Task: estimate the PBEsol result for the (0 0 1) face of krutaite (copper diselenide) (6.0 Å film).
Answer: near-Fermi-level density of states (DOS, window half-width ≈ 0.2 eV) 0.837 states/eV per atom

Task: estimate the r²SCAN+rVV10 result for CdI2-type iron(II) bromide.
Answer: near-Fermi-level density of states (DOS, window half-width ≈ 0.2 eV) 0.820 states/eV per atom, avg. Fermi velocity vF 1.583 10⁵ m/s, spin polarisation of the electronic states near the Fermi level -100 % and largest local magnetic moment (spin contribution) 3.573 μ_B
Measurements on FeBr2 (P-3m1) find an ordered moment of 4.4 μB (CdI2-type, for Fe).

Q: What does PBE give for a (10-10) slab of MgIn5 (about 10 Å thick ({11-20} on the underlying hexagonal axes), with Cd for the outermost In) (remark: doubtful)?
A: The near-Fermi-level density of states (DOS, window half-width ≈ 0.2 eV) is 0.484 states/eV per atom.

Task: estimate the rev-vdW-DF2 result for the (10-11) face of AlCu (R-3m) (4.8 Å film) (remark: doubtful).
Answer: near-Fermi-level density of states (DOS, window half-width ≈ 0.2 eV) 0.480 states/eV per atom